DFT results

rev-vdW-DF2 predicts that hafnium triselenide (HfSe3) (P2_1/m, monoclinic) (uniaxial strain ∥ [010]: +0.75%) has a volume per atom of 23.5 Å3/atom. MACE-MPA-0 (machine-learned potential) predicts that Ni4VHf3 (P4/mmm, tetragonal) has a Voigt–Reuss–Hill shear modulus of 38.03 GPa, an E_VRH of 104.7 GPa, a single-crystal elastic constant C11 of 175.6 GPa, a single-crystal elastic constant C12 of 122.4 GPa, a single-crystal elastic constant C13 of 125.1 GPa and a single-crystal elastic constant C33 of 179.2 GPa. hybrid DFT (HSE06) gives Gd2MoO2 (I4/mmm) (on the lattice of Gd2BiO2) a calculated band gap E_g of 0.00 eV. MACE-MPA-0 (machine-learned potential) gives tetragonal strontium titanium trioxide (-2% biaxial strain parallel to (001)) a volume per atom of 12.0 Å3/atom. In the lab, unstrained SrTiO3 (I4/mcm) shows a volume of 11.84 Å³/atom (diffraction). PBEsol+DMFT gives AgInMnTe2 (I-4m2) a largest paramagnetic-state d-shell local moment at long times of 4.709 Bohr magnetons and a max. instantaneous d moment of 4.741 Bohr magnetons. DFT (r2SCAN) predicts that Cu2BaP2 (I4/mmm, tetragonal) has a formation energy from the elements of -0.64 eV/atom. hybrid DFT (HSE06) gives Hf2AgCuK2O6 (Amm2, orthorhombic) a calculated band gap E_g of 2.66 eV. WC predicts that IrAgS2 (P-3m1, trigonal) (remark: doubtful: the gap is so narrow that the bands may be inverted) has an electron effective mass of 0.22 m_0. DFT (r2SCAN) predicts that ordered Hf0.5Zr0.25Ti0.25O2 (P-42m, tetragonal) (-1% biaxial strain parallel to (001)) has an electron effective mass of 2.10 m_0. PBEsol+SOC gives RhMo (P4/mmm, tetragonal) a near-Fermi-level density of states (DOS, window half-width ≈ 0.2 eV) of 0.537 states/eV per atom and an average v_F of 7.044 10⁵ m/s. DFT (PBEsol) predicts that SnMgAg2S4 (Ama2, orthorhombic) (remark: doubtful: the gap is so narrow that the bands may be inverted) has a harmonic average of the effective mass of holes over crystal directions of 0.247 m_0. evGW@r²SCAN gives C13H11Br2N2Sb (Cm) a calculated band gap E_g of 4.84 eV. DFT (PBEsol) predicts that AgLuSe2 (P-42_1m, tetragonal) has a single-crystal elastic constant C13 of 47.92 GPa, a single-crystal elastic constant C33 of 83.27 GPa, a single-crystal elastic constant C44 of 34.79 GPa, a Poisson's ratio (Hill) of 0.286, a longitudinal sound speed in the polycrystalline material of 3.572 km s⁻¹ and a polycrystalline shear wave velocity of 1.955 km s⁻¹. HISS gives Re3Si (Fm-3m, cubic) a near-Fermi-level density of states (DOS, window half-width ≈ 0.2 eV) of 0.384 states/eV per atom, an average v_F of 5.146 10⁵ m/s, a Voigt–Reuss–Hill shear modulus of 81.97 GPa, an E_VRH of 229.1 GPa, a single-crystal elastic constant C11 of 478.6 GPa and a single-crystal elastic constant C12 of 320.3 GPa. DFT (PBEsol) gives Mg2V3HfC2 (P3m1, trigonal) (remark: doubtful: the average over energy may be far from the value at the Fermi level itself, and can even change the other way) a near-Fermi-level density of states (DOS, window half-width ≈ 0.2 eV) of 0.749 states/eV per atom. DFT (PBEsol) gives B20 RuGe (uniaxially strained by +1.5% along [001], zero transverse strain) an optical absorption threshold at 10 per micron of 0.320 eV, a spectral reflectance at 589 nm of 52.95 %, a n at 589 nm of 4.269, an extinction coefficient κ (λ = 589 nm) of 2.920, a n at 193 nm of 2.196 and an extinction coefficient κ (λ = 193 nm) of 2.922. PBEsol+D3(BJ) predicts that ordered CdSi0.5Ge0.5P1.5Sb0.5 (P1, triclinic) has a harmonic average of the effective mass of holes over crystal directions of 0.157 m_0. DFT (r2SCAN) gives AgPtCuAl5 (P4mm) (+0.75% uniaxial strain along [001]) a lattice parameter along the a axis of 2.822 Å, a unit-cell parameter c of 15.11 Å, a crystallographic density D_x of 6.920 g/cc, a mean distance to the closest neighbouring atom of 2.676 Å, a shortest Pt nearest-neighbour distance of 2.650 Å and a longest Pt bond length in the first coordination shell of 2.822 Å. r²SCAN50 gives ZnCaSiGeN4 (I-4, tetragonal) (+2% equibiaxial strain in (001), other strain components zero) a calculated smallest direct gap of 6.555 eV. DFT (r2SCAN) predicts that CuAgPdO4 (Imma, orthorhombic) (+1% equibiaxial strain in (001), other strain components zero) has a mean distance to the closest neighbouring atom of 2.001 Å, a shortest Cu nearest-neighbour distance of 1.921 Å and a longest Cu bond length in the first coordination shell of 1.921 Å. DFT (LDA) predicts that In5Pd4Mn (P4/mmm, tetragonal) has a total magnetic moment per atom of 0.30 μB per atom. HSE06+D3(BJ) gives S8O (Pca21) (at 2 GPa) a calculated smallest direct gap of 3.204 eV. r²SCAN+D3(BJ) gives Ti4Mo3 (Cm) a near-Fermi-level density of states (DOS, window half-width ≈ 0.2 eV) of 1.085 states/eV per atom. DFT (r2SCAN) predicts that In2ZnCuY (I4mm, tetragonal) has a crystallographic density D_x of 7.227 g/cc, a mean distance to the closest neighbouring atom of 2.624 Å, a lattice parameter along the a axis of 4.268 Å, a unit-cell parameter c of 11.29 Å and an average of the 8 shortest interatomic distances from the In site of 2.864 Å.